{"formula": "SrGa3", "sg": "#221", "xc": "PBE", "V/N [A^3/atom]": 23.3}
{"formula": "Ca2SbPO6", "sg": "Fm-3m", "xc": "r²SCAN", "V/N [A^3/atom]": 11.8}
{"formula": "La3Sc3Zn2C2", "sg": "#115", "xc": "PBEsol", "V/N [A^3/atom]": 21.5}
{"formula": "HfTe5 (hafnium pentatelluride)", "sg": "#63", "case": "+2% biaxial strain in the (010) plane", "xc": "SevenNet-0+D3(BJ) (machine-learned potential)", "V/N [A^3/atom]": 32.3, "experimental value": "unstrained HfTe5 (Cmcm): volume 32.95 Å³/atom (diffraction)"}
{"formula": "Ba3Hf2SnO9", "sg": "#65", "case": "at 10 GPa", "xc": "LDA", "V/N [A^3/atom]": 13.3}
{"formula": "MgHgS2", "sg": "P-4m2", "xc": "LDA", "V/N [A^3/atom]": 23.1}
{"formula": "Au3PdCu4Sn4", "sg": "#38", "xc": "PBEsol", "V/N [A^3/atom]": 17.3}
{"formula": "Rb2Mn5As4", "sg": "Cmcm", "xc": "PBE", "V/N [A^3/atom]": 21.9}
{"formula": "HfZr5Au2Ag", "sg": "#42", "xc": "r²SCAN", "V/N [A^3/atom]": 21.0}
{"formula": "alpha-quartz-type carbon dioxide", "xc": "SevenNet-l3i5+D3(BJ) (machine-learned potential)", "V/N [A^3/atom]": 7.5, "experimental value": "CO2 (Pa-3): volume 14.82 Å³/atom (150 K, diffraction)"}
{"formula": "Au3In4Sn2", "sg": "P-3m1", "case": "P-3m1 order with 33% unlike pairs", "xc": "PBEsol", "V/N [A^3/atom]": 23.8}
{"formula": "Ta7W", "sg": "#229", "xc": "EAM (force field)", "V/N [A^3/atom]": 17.7}